{"formula": "Ag-In-Sn compound Ag2In5Sn", "sg": "Cm", "case": "(010) slab, 4.8 Å thick film", "xc": "HSE06", "remark": "doubtful", "D(E) averaged from about 0.2 eV below to about 0.2 eV above EF [states/eV per atom]": 0.339}
{"formula": "copper bismuth sulfide (CuBiS2)", "sg": "Fdd2", "case": "(100) slab, 7.6 Å thick film", "xc": "LDA", "remark": "doubtful: it includes the strain energy of another functional's geometry", "surface energy γ [J/m²]": 0.34}
{"formula": "titanium sulfide (TiS3)", "sg": "P21/m", "case": "lithium replacing sulfur (site 3 of 3), on 1 of 24 sublattice sites", "lab value": "undoped TiS3 (P21/m): band gap 0.9 eV (77 K, photocurrent spectroscopy)", "xc": "PBEsol", "calculated largest energy gap near the Fermi level [eV]": 0.433, "calculated energy gap between occupied and unoccupied states [eV]": 0.000}
{"formula": "As2Ga3InP2", "sg": "Cm", "xc": "LAK", "remark": "doubtful: it includes the strain energy of another functional's geometry", "ΔH_mix relative to In2PAs (Pmc21) and Ga2PAs (Pmc21) [meV per atom]": 28.82}
{"formula": "As3Ca2Cu4Ge", "sg": "P-4m2", "xc": "r²SCAN", "D(E) averaged from about 0.4 eV below to about 0.4 eV above EF [states/eV per atom]": 0.267}
{"formula": "hafnium tin platinum selenide (HfSn2PtSe8)", "case": "antimony replacing tin (site 2 of 2) in a sheet, on 1 of 6 sublattice sites", "xc": "MACE-MPA-0+D3(BJ) (machine-learned potential)", "ΔE_sub [eV]": 0.52}
{"formula": "SnGeSeTe", "sg": "R3m", "case": "(11-20) surface, 4.2 Å film", "xc": "PBEsol", "EA [eV]": 3.94}
{"formula": "Mg-Sc-Ag compound Mg4Sc3Ag", "sg": "P4/mmm", "case": "(110) slab, 9.8 Å thick film", "xc": "HISS", "D(E) averaged from about 0.2 eV below to about 0.2 eV above EF [states/eV per atom]": 0.633}
{"formula": "Bi2Sb2Se3Te3", "case": "neutral antimony antisite on the tellurium site (6-fold site) in a sheet, supercell of 20 atoms", "xc": "r²SCAN", "cell spin magnetic moment [μ_B]": 1, "highest spin moment of any atom [μ_B]": 0.231}
{"formula": "Ni2B", "sg": "I4/mcm", "case": "Be substituting for Ni, 1 in 16", "xc": "r2SCAN+rVV10", "ΔE_sub [eV]": -0.21}
{"formula": "CHf2Sb(11-20)", "sg": "P63/mmc", "case": "5.1 Å thick film", "xc": "PBEsol", "work function [eV]": 3.99}
{"formula": "MnPt12In3", "sg": "P4/mmm", "case": "neutral In vacancy (site 2 of 2), 32-atom cell, from the pure elements", "xc": "SevenNet-l3i5 (machine-learned potential)", "formation energy [eV]": 2.35}